Relaxed structures from a DFT study of Sn on Ta's site in SrBi2Ta2O9 (Cmc21)

They can include metastable forms and reference structures, such as a clean host or a free molecule. Learned potentials proposed many of the starting structures, and made any amorphous part.

A periodic cell (16 Bi, 72 O, 1 Sn, 8 Sr and 15 Ta atoms, charge -1), relaxed in DD-RSH-CAM with forces of up to 0.10 eV/Å left:
112
Lattice="0 0 -11.1166 0 11.1055 -5.5583 12.5713 -2.7764 0" pbc="T T T"
O 1.67 8.358 -15.451
O 10.495 8.373 -15.513
O 6.215 8.518 -15.127
O 12.56 3.928 -14.111
O 8.68 4.567 -14.146
O 3.89 7.325 -14.148
Ta 10.508 4.181 -14.022
Ta 2.063 6.945 -14.035
Sr 0.023 9.729 -14.006
Bi 5.033 3.948 -13.403
Bi 7.551 6.727 -13.409
Bi 5.023 9.506 -13.4
O 1.676 2.736 -12.665
O 10.487 2.731 -12.737
O 2.061 5.502 -12.747
O 10.901 5.518 -12.665
O 1.668 8.272 -12.659
O 10.496 8.281 -12.731
O 6.24 2.602 -12.351
O 6.352 5.362 -12.345
O 6.223 8.133 -12.347
O 8.685 1 -11.368
O 12.561 1.643 -11.356
O 3.894 3.792 -11.364
O 8.681 6.555 -11.376
O 3.902 9.308 -11.355
O 12.559 7.162 -11.315
Ta 2.073 9.722 -11.27
Sr 0.013 1.373 -11.23
Ta 10.52 1.382 -11.244
Ta 2.064 4.159 -11.247
Sr 0.009 6.938 -11.233
Ta 10.513 6.931 -11.242
Bi 7.544 -1.18 -10.625
Bi 7.537 4.361 -10.635
Bi 5.025 7.149 -10.629
Bi 4.974 1.587 -10.541
O 2.096 0.025 -9.991
O 10.501 2.815 -9.951
O 2.06 5.611 -9.963
O 10.91 0.035 -9.89
O 1.647 2.852 -9.911
O 10.888 5.579 -9.886
O 1.664 8.361 -9.882
O 10.505 8.369 -9.95
O 6.34 0.176 -9.551
O 6.231 2.966 -9.559
O 6.358 5.745 -9.573
O 6.227 8.516 -9.565
O 12.556 -1.652 -8.551
O 8.691 -0.992 -8.588
O 3.991 1.831 -8.572
O 12.562 3.923 -8.554
O 8.678 4.542 -8.584
O 3.894 7.325 -8.591
Ta 10.526 -1.375 -8.46
Sn 2.05 1.417 -8.484
Ta 10.51 4.178 -8.462
Ta 2.061 6.967 -8.474
Sr 0.011 9.732 -8.467
Sr 0.007 4.185 -8.449
Bi 4.997 3.907 -7.86
Bi 7.55 1.173 -7.842
Bi 7.541 6.717 -7.848
Bi 5.032 9.512 -7.848
O 10.498 2.724 -7.176
O 2.058 5.524 -7.168
O 10.51 8.28 -7.177
O 2.065 -0.1 -7.141
O 10.906 -0.035 -7.104
O 1.62 2.792 -7.06
O 10.901 5.513 -7.107
O 1.661 8.294 -7.116
O 6.352 -0.197 -6.782
O 6.238 2.589 -6.773
O 6.354 5.362 -6.773
O 6.217 8.129 -6.786
O 8.682 0.994 -5.816
O 3.893 3.779 -5.803
O 8.688 6.554 -5.81
O 12.569 7.176 -5.774
O 3.896 9.321 -5.828
Sr 0.02 1.369 -5.686
Ta 10.516 1.383 -5.679
O 12.551 1.65 -5.743
Ta 2.061 4.137 -5.706
Sr 0.013 6.93 -5.679
Ta 10.516 6.934 -5.683
Ta 2.066 9.713 -5.685
Bi 7.552 -1.182 -5.06
Bi 5.035 1.588 -5.076
Bi 7.538 4.372 -5.089
Bi 5.03 7.139 -5.08
O 2.062 0.037 -4.383
O 10.479 2.822 -4.389
O 2.052 5.6 -4.393
O 10.901 0.03 -4.33
O 1.67 2.816 -4.314
O 10.904 5.587 -4.33
O 6.354 0.193 -4.008
O 6.221 2.967 -4.016
O 6.353 5.744 -4.009
O 8.688 -1.013 -3.038
O 0 1.15 -2.996
O 3.896 1.761 -3.035
Ta 10.517 -1.376 -2.905
Ta 2.063 1.399 -2.913
Sr 0.011 4.185 -2.904
Bi 7.544 1.198 -2.27
O 2.062 -0.053 -1.629
O 10.904 -0.039 -1.548
O 6.372 -0.213 -1.237

A periodic cell (16 Bi, 72 O, 1 Sn, 8 Sr and 15 Ta atoms, net moment 1 μB), relaxed in DD-RSH-CAM with forces of up to 0.13 eV/Å left:
112
Lattice="0 0 -11.1166 0 11.1055 -5.5583 12.5713 -2.7764 0" pbc="T T T"
O 10.466 8.378 -15.519
O 1.671 8.366 -15.448
O 6.205 8.515 -15.118
O 8.665 4.532 -14.174
O 12.551 3.931 -14.126
O 3.889 7.328 -14.144
Ta 10.513 4.174 -14.025
Ta 2.058 6.949 -14.036
Sr 0.005 9.724 -14.016
Bi 5.021 3.944 -13.379
Bi 7.534 6.74 -13.416
Bi 5.02 9.501 -13.39
O 2.054 5.508 -12.751
O 1.681 2.745 -12.673
O 10.483 2.731 -12.744
O 10.88 5.518 -12.673
O 1.665 8.282 -12.668
O 10.483 8.282 -12.738
O 6.355 5.349 -12.365
O 6.215 2.57 -12.302
O 6.215 8.12 -12.345
O 8.685 0.993 -11.372
O 12.559 1.645 -11.357
O 3.891 3.795 -11.371
O 8.671 6.551 -11.369
O 12.556 7.172 -11.337
O 3.899 9.304 -11.35
Ta 2.067 9.733 -11.278
Sr 0.004 1.378 -11.241
Ta 10.521 1.386 -11.241
Ta 2.059 4.166 -11.245
Sr 0.005 6.945 -11.236
Ta 10.51 6.936 -11.244
Bi 7.537 -1.197 -10.619
Bi 5.032 1.594 -10.614
Bi 7.566 4.406 -10.635
Bi 4.988 7.153 -10.628
O 2.142 0.046 -9.974
O 10.496 2.821 -9.954
O 2.06 5.618 -9.966
O 10.502 8.375 -9.955
O 10.904 0.037 -9.892
O 1.635 2.855 -9.913
O 10.885 5.588 -9.894
O 1.653 8.37 -9.89
O 6.352 0.192 -9.558
O 6.344 5.752 -9.597
O 6.227 8.488 -9.558
O 6.213 3.001 -9.536
O 12.55 -1.664 -8.561
O 8.684 -0.987 -8.576
O 12.553 3.939 -8.567
O 8.679 4.568 -8.602
O 3.882 7.347 -8.596
Ta 10.529 -1.377 -8.463
Sn 2.028 1.441 -8.483
Sr 12.562 1.43 -8.462
O 3.986 1.973 -8.531
Ta 10.509 4.187 -8.461
Ta 2.044 6.988 -8.478
Sr 0.006 9.744 -8.465
Bi 7.508 6.728 -7.889
Bi 7.62 1.106 -7.823
Bi 5.07 3.781 -7.8
Bi 5.003 9.489 -7.834
O 10.495 2.727 -7.18
O 2.021 5.542 -7.177
O 10.527 8.283 -7.183
O 2.095 -0.073 -7.143
O 10.908 -0.032 -7.112
O 1.588 2.804 -7.067
O 10.904 5.52 -7.11
O 1.657 8.311 -7.118
O 6.377 -0.235 -6.773
O 6.292 5.31 -6.848
O 6.205 8.112 -6.784
O 6.282 2.518 -6.725
O 3.9 3.812 -5.923
O 8.692 0.966 -5.812
O 8.67 6.553 -5.842
O 3.885 9.309 -5.83
Sr 0.017 1.374 -5.677
Ta 10.521 1.383 -5.68
O 12.556 1.655 -5.732
Ta 2.043 4.152 -5.727
Sr 0.011 6.946 -5.684
Ta 10.492 6.934 -5.688
O 12.57 7.186 -5.75
Ta 2.056 9.728 -5.672
Bi 7.563 -1.234 -5.053
Bi 4.992 7.143 -5.06
Bi 5.059 1.516 -5.014
Bi 7.554 4.337 -5.013
O 2.058 0.038 -4.382
O 10.469 2.822 -4.399
O 2.067 5.609 -4.403
O 10.901 0.033 -4.33
O 1.719 2.826 -4.328
O 10.88 5.589 -4.337
O 6.362 0.151 -3.999
O 6.235 2.936 -3.975
O 6.338 5.737 -4.024
O 8.683 -1.01 -3.019
O 0.006 1.17 -3.008
O 3.912 1.729 -3.013
Ta 10.519 -1.37 -2.903
Ta 2.068 1.401 -2.909
Sr 0.02 4.179 -2.907
Bi 7.561 1.16 -2.244
O 2.051 -0.042 -1.619
O 10.903 -0.034 -1.551
O 6.338 -0.203 -1.204

A periodic cell (16 Bi, 72 O, 8 Sr and 16 Ta atoms), relaxed in DD-RSH-CAM with forces of up to 0.12 eV/Å left:
112
Lattice="0 0 -11.1166 0 11.1055 -5.5583 12.5713 -2.7764 0" pbc="T T T"
O 1.684 8.356 -15.455
O 10.511 8.361 -15.499
O 6.225 8.491 -15.116
O 3.895 7.287 -14.163
O 8.676 4.514 -14.145
O 0.006 6.715 -14.123
Ta 10.508 4.177 -14.028
Ta 2.054 6.954 -14.024
Sr 12.568 6.96 -14.02
Bi 5.027 3.967 -13.385
Bi 7.539 6.743 -13.388
Bi 5.028 9.524 -13.383
O 1.679 2.748 -12.672
O 10.534 2.737 -12.727
O 2.041 5.512 -12.732
O 10.895 5.52 -12.675
O 1.686 8.298 -12.673
O 10.544 8.293 -12.727
O 6.231 2.599 -12.331
O 6.338 5.374 -12.325
O 6.223 8.138 -12.329
O 8.676 1.039 -11.389
O 3.898 3.811 -11.383
O 8.682 6.595 -11.387
O 3.896 9.359 -11.369
O 0.001 4.386 -11.319
O 0.007 9.936 -11.326
Sr 0.001 1.377 -11.24
Ta 10.51 1.381 -11.247
Ta 2.064 4.157 -11.244
Sr 0.004 6.925 -11.24
Ta 10.514 6.93 -11.249
Ta 2.064 9.706 -11.239
Bi 7.499 -1.231 -10.652
Bi 5.017 1.566 -10.591
Bi 7.53 4.331 -10.608
Bi 5.041 7.111 -10.611
O 2.072 0.035 -9.95
O 10.88 0.021 -9.897
O 1.694 2.806 -9.898
O 10.508 2.81 -9.944
O 2.064 5.594 -9.95
O 10.888 5.575 -9.898
O 1.685 8.354 -9.892
O 10.526 8.359 -9.945
O 6.321 0.151 -9.564
O 6.233 2.936 -9.553
O 6.335 5.709 -9.557
O 6.243 8.48 -9.547
O 8.676 -1.028 -8.564
O 0.019 1.163 -8.57
O 3.899 1.751 -8.595
O 8.678 4.526 -8.586
O 0 6.71 -8.559
O 3.899 7.308 -8.57
Ta 10.497 -1.373 -8.471
Ta 2.053 1.396 -8.463
Sr 0.005 4.179 -8.468
Ta 10.512 4.177 -8.465
Ta 2.064 6.953 -8.463
Sr 12.569 6.957 -8.466
Bi 7.546 1.172 -7.836
Bi 5.027 3.964 -7.817
Bi 7.549 6.741 -7.825
Bi 5.027 9.504 -7.836
O 2.054 -0.042 -7.17
O 10.522 2.736 -7.167
O 2.052 5.509 -7.175
O 10.519 8.29 -7.168
O 10.908 -0.03 -7.117
O 1.682 2.743 -7.114
O 10.9 5.523 -7.115
O 1.669 8.297 -7.114
O 6.333 -0.177 -6.773
O 6.242 2.6 -6.761
O 6.337 5.378 -6.765
O 6.26 8.169 -6.754
O 8.682 1.016 -5.826
O 3.894 3.804 -5.82
O 0.002 4.392 -5.774
O 8.683 6.573 -5.829
O 12.57 7.174 -5.764
O 3.892 9.357 -5.831
Sr 12.568 -1.411 -5.687
Ta 10.513 1.374 -5.692
Ta 2.057 4.154 -5.685
Sr 0.001 6.923 -5.684
Ta 10.515 6.93 -5.688
Ta 2.063 9.708 -5.686
Bi 5.039 1.56 -5.052
Bi 7.529 4.334 -5.061
Bi 7.543 -1.214 -5.042
Bi 5.024 7.107 -5.047
O 2.059 0.036 -4.387
O 10.517 2.805 -4.387
O 2.058 5.584 -4.39
O 10.894 0.021 -4.34
O 1.68 2.801 -4.338
O 10.89 5.576 -4.337
O 6.334 0.158 -3.995
O 6.237 2.935 -3.993
O 6.331 5.713 -3.999
O 8.681 -1.04 -3.046
O 0.002 1.159 -2.996
O 3.896 1.753 -3.033
Ta 10.517 -1.375 -2.91
Ta 2.06 1.402 -2.906
Sr 12.569 1.408 -2.906
Bi 7.541 1.207 -2.263
O 2.049 -0.041 -1.615
O 10.892 -0.031 -1.557
O 6.349 -0.191 -1.215

A periodic cell (16 Bi, 72 O, 1 Sn, 8 Sr and 15 Ta atoms, charge +1), relaxed in HSE06 with forces of up to 0.14 eV/Å left:
112
Lattice="0 0 -11.1166 0 11.1055 -5.5583 12.5713 -2.7764 0" pbc="T T T"
O 10.521 8.382 -15.524
O 1.697 8.358 -15.44
O 6.244 8.606 -15.257
O 3.938 7.254 -14.192
O 8.661 4.554 -14.104
O 0.009 6.696 -14.11
Ta 10.497 4.168 -14.015
Ta 2.058 6.933 -14.04
Sr 0.007 9.728 -14.014
Bi 5.094 4.112 -13.595
Bi 7.613 6.775 -13.39
Bi 4.918 9.509 -13.302
O 2.113 5.474 -12.762
O 10.525 2.711 -12.742
O 10.9 5.512 -12.658
O 10.452 8.262 -12.743
O 1.71 2.719 -12.646
O 1.712 8.25 -12.648
O 6.252 2.653 -12.425
O 6.351 5.391 -12.349
O 6.278 8.126 -12.289
O 3.953 3.794 -11.382
O 8.662 6.565 -11.373
O 8.673 1.066 -11.347
O 0.052 4.404 -11.296
Ta 10.514 6.947 -11.253
O 3.938 9.281 -11.296
Ta 2.069 9.722 -11.252
O 0.009 9.969 -11.335
Sr 0.018 1.375 -11.205
Ta 10.503 1.372 -11.234
Ta 2.074 4.177 -11.236
Sr 0.009 6.932 -11.234
Bi 7.641 -1.67 -11.059
Bi 4.899 1.833 -10.917
Bi 7.581 4.296 -10.715
Bi 5.036 7.075 -10.684
O 2.169 0.031 -10.014
O 10.499 2.839 -9.97
O 2.159 5.638 -9.97
O 10.898 0.035 -9.873
O 1.771 2.84 -9.876
O 10.898 5.6 -9.885
O 1.673 8.364 -9.87
O 10.474 8.384 -9.948
O 6.234 2.938 -9.68
O 6.354 5.67 -9.58
O 6.254 8.429 -9.563
O 5.025 0.702 -8.78
O 8.616 -1.076 -8.639
O 8.66 4.546 -8.595
O 0.002 6.689 -8.563
Ta 10.425 -1.368 -8.479
O 0.004 1.115 -8.508
Sn 2.034 1.358 -8.484
O 4.096 1.758 -8.481
Ta 10.525 4.176 -8.479
Ta 2.078 6.977 -8.466
O 3.935 7.392 -8.512
Sr 0.012 9.749 -8.459
Sr 0.021 4.152 -8.434
Bi 7.641 6.657 -8.003
Bi 5.095 4.013 -7.871
Bi 4.977 9.464 -7.904
Bi 7.443 1.164 -7.805
O 2.204 -0.165 -7.18
O 10.509 2.733 -7.196
O 2.071 5.51 -7.182
O 10.551 8.279 -7.178
O 10.843 -0.046 -7.106
O 1.73 2.761 -7.06
O 10.87 5.519 -7.102
O 1.638 8.283 -7.11
O 6.327 2.673 -6.766
O 6.387 5.418 -6.813
O 6.362 8.207 -6.83
O 6.307 -0.254 -6.675
O 8.612 1.098 -5.936
O 3.904 9.227 -5.884
O 12.526 1.593 -5.753
O 3.973 3.874 -5.781
O 8.651 6.712 -5.788
O 0.022 9.956 -5.759
Sr 12.569 -1.363 -5.702
Ta 10.491 1.391 -5.705
Ta 2.123 4.134 -5.715
Sr 0.012 6.901 -5.683
Ta 10.526 6.928 -5.679
Ta 2.076 9.704 -5.69
Bi 7.522 -1.264 -5.06
Bi 7.575 4.378 -5.109
Bi 4.968 7.141 -5.075
Bi 5.034 1.55 -5.008
O 2.095 0.049 -4.402
O 10.447 2.831 -4.404
O 2.048 5.604 -4.415
O 10.783 0.037 -4.324
O 1.723 2.823 -4.316
O 10.885 5.577 -4.329
O 6.285 2.967 -4.018
O 6.3 5.692 -3.972
O 6.319 0.122 -3.932
O 0.012 1.183 -3.018
O 3.942 1.743 -3.037
Ta 10.502 -1.376 -2.893
O 8.638 -1.071 -2.863
Ta 2.076 1.408 -2.907
Sr 0.015 4.168 -2.921
Bi 7.588 1.13 -2.231
O 2.102 -0.076 -1.653
O 10.913 -0.032 -1.53
O 6.374 -0.189 -1.009

A periodic cell (16 Bi, 72 O, 1 Sn, 8 Sr and 15 Ta atoms, charge +1), relaxed in DD-RSH-CAM with forces of up to 0.14 eV/Å left:
112
Lattice="0 0 -11.1166 0 11.1055 -5.5583 12.5713 -2.7764 0" pbc="T T T"
Bi 7.637 9.413 -16.592
O 1.684 8.344 -15.462
O 10.569 8.352 -15.521
O 6.225 8.611 -15.261
O 3.91 7.245 -14.219
O 8.69 4.548 -14.138
O 0.008 6.702 -14.121
Ta 10.519 4.169 -14.022
Ta 2.041 6.933 -14.049
Sr 0.011 9.735 -14.022
Bi 5.101 4.103 -13.553
Bi 7.61 6.771 -13.35
Bi 4.945 9.51 -13.276
O 2.087 5.493 -12.754
O 10.555 2.729 -12.733
O 10.906 5.521 -12.681
O 1.706 8.261 -12.672
O 10.483 8.277 -12.734
O 6.194 2.61 -12.423
O 6.395 5.349 -12.359
O 6.243 8.084 -12.294
O 8.707 1.065 -11.36
O 3.933 3.788 -11.4
O 8.685 6.553 -11.383
O 0.056 4.399 -11.305
Ta 10.532 6.946 -11.258
O 3.918 9.293 -11.325
Ta 2.058 9.719 -11.261
O 0.003 9.946 -11.334
Sr 0.023 1.37 -11.218
Ta 10.524 1.371 -11.24
Ta 2.05 4.179 -11.245
Sr 0.011 6.937 -11.249
Bi 4.879 1.882 -10.874
Bi 7.588 4.334 -10.663
Bi 5.036 7.107 -10.633
O 2.131 0.004 -9.992
O 10.534 2.819 -9.958
O 2.138 5.614 -9.96
O 10.922 0.026 -9.898
O 1.777 2.819 -9.908
O 10.904 5.585 -9.906
O 1.67 8.346 -9.892
O 10.502 8.364 -9.941
O 6.191 2.994 -9.668
O 6.396 5.722 -9.589
O 6.225 8.476 -9.563
O 8.654 -1.112 -8.709
O 4.987 0.732 -8.739
O 8.687 4.554 -8.602
O 0.013 6.698 -8.573
Ta 10.449 -1.372 -8.493
O 0.003 1.13 -8.523
Sn 2.022 1.363 -8.489
Ta 10.544 4.177 -8.485
Ta 2.063 6.979 -8.471
O 3.918 7.413 -8.522
Sr 0.014 9.746 -8.476
O 4.062 1.769 -8.436
Sr 0.021 4.152 -8.449
Bi 7.645 6.648 -7.949
Bi 7.428 1.159 -7.757
Bi 5.085 3.997 -7.819
Bi 4.968 9.446 -7.849
O 2.135 -0.135 -7.154
O 10.537 2.754 -7.188
O 2.051 5.528 -7.173
O 10.57 8.296 -7.173
O 10.835 -0.035 -7.134
O 1.707 2.78 -7.087
O 10.89 5.53 -7.128
O 1.638 8.292 -7.13
O 6.312 2.654 -6.761
O 6.409 5.396 -6.811
O 6.361 8.2 -6.816
O 6.337 -0.285 -6.674
O 8.628 1.113 -5.953
O 3.881 9.225 -5.894
O 12.522 1.583 -5.775
O 3.941 3.86 -5.794
O 8.681 6.689 -5.804
O 0.027 9.941 -5.781
Sr 12.567 -1.371 -5.724
Ta 10.506 1.388 -5.714
Ta 2.1 4.128 -5.726
Sr 0.014 6.896 -5.698
Ta 10.551 6.92 -5.687
Ta 2.059 9.701 -5.692
Bi 7.578 4.391 -5.054
Bi 7.527 -1.232 -4.994
Bi 5.034 1.565 -4.962
Bi 4.971 7.132 -5.027
O 2.066 0.019 -4.385
O 10.796 0.019 -4.354
O 10.485 2.805 -4.396
O 2.011 5.58 -4.406
O 10.902 5.563 -4.354
O 1.704 2.806 -4.343
O 6.249 3.005 -4.009
O 6.321 5.721 -3.97
O 6.345 0.163 -3.925
O 3.909 1.75 -3.06
O 0.011 1.186 -3.028
Ta 10.52 -1.373 -2.899
O 8.662 -1.059 -2.889
Ta 2.052 1.406 -2.915
Sr 0.015 4.168 -2.941
Bi 7.582 1.124 -2.173
O 2.075 -0.05 -1.634
O 10.928 -0.022 -1.555
O 1.698 2.733 -1.555
O 6.412 -0.221 -1
